OFR2 predicts that Y₄NO₃ (space group Pm3̄m, #221) has a calculated band gap of 0.00 eV.

HSE06 predicts that MgZn4S5 (space group R3m) (remark: doubtful: it includes the strain energy of another functional's geometry) has an energy of formation of -1.09 eV per atom.

r2SCAN gives CuLaO₂ (space group P6₃/mmc, #194) a volume of 18.1 Å³ per atom. Measurements on CuLaO2 (R-3m) find a volume of 18.10 Å³/atom (diffraction).

PBEsol predicts that CdI2Cl (space group C2) has a static permittivity of 10.8.

mBEEF gives Pb₃SrS₄ (space group R3̄m, #166) a volume of 27.2 Å³ per atom.

r2SCAN predicts that Ti3Cu (space group Pm-3n) has a volume of 15.4 Å³ per atom. In experiments on Ti3Cu (P4/mmm), the volume is 15.53 Å³/atom (diffraction).

LDA predicts that alpha-tin(II) sulfide (space group Pnma, #62) (-3% (001) biaxial strain) has a volume of 22.7 Å³ per atom. Experiment gives unstrained SnS (Pnma) a volume of 24.19 Å³/atom (diffraction).

HSE06 gives AgSeO₃ (space group P2₁/m, #11) (+3% (001) biaxial strain) a lowest optical phonon at the zone centre (negative if imaginary) of -257.9 cm⁻¹.

r2SCAN predicts that V₂BiYO₈ (space group I4̄m2, #119) has a volume of 13.9 Å³ per atom.

BLYP predicts that ordered Si₀.₅Ge₀.₅ (space group P3m1, #156) has a volume of 23.7 Å³ per atom.

r2SCAN gives PbZnCu₂S₂Se₂ (space group Fmm2, #42) a calculated band gap of 0.00 eV.

GAM gives CdZnCuMgSe₄ (space group I4̄, #82) (6 GPa) a density of states within about 0.2 eV of the Fermi level of 0.696 states/eV per atom.

r2SCAN predicts that R-niobia (space group C2/m, #12) has a lattice constant a of 12.89 Å, a lattice constant b of 3.824 Å, a lattice constant c of 3.982 Å, a density of 4.496 g/cm³, a mean distance to the nearest neighbour of 1.855 Å and a β of the conventional cell of 90.71 °. In the lab, Nb2O5 (phase not stated) shows a density of 4.5 g/cm³.

PBEsol predicts that La3PbO2 (space group Fmmm) has a density of states within about 0.4 eV of the Fermi level of 0.463 states/eV per atom and a highest zone-centre vibration of the computed cell of 365.5 cm⁻¹.

PBEsol gives Cs2MgI2Cl2 (space group I4/mmm) (-2.25% uniaxial strain along [100]) an energy relative to the unstrained cell of 1.384 meV/atom and a uniaxial stress, positive in tension of -0.538 GPa.

SevenNet-l3i5 (machine-learned potential) predicts that InAl3P4 (space group Pmm2) has a lowest optical phonon at the zone centre (negative if imaginary) of 83.18 cm⁻¹.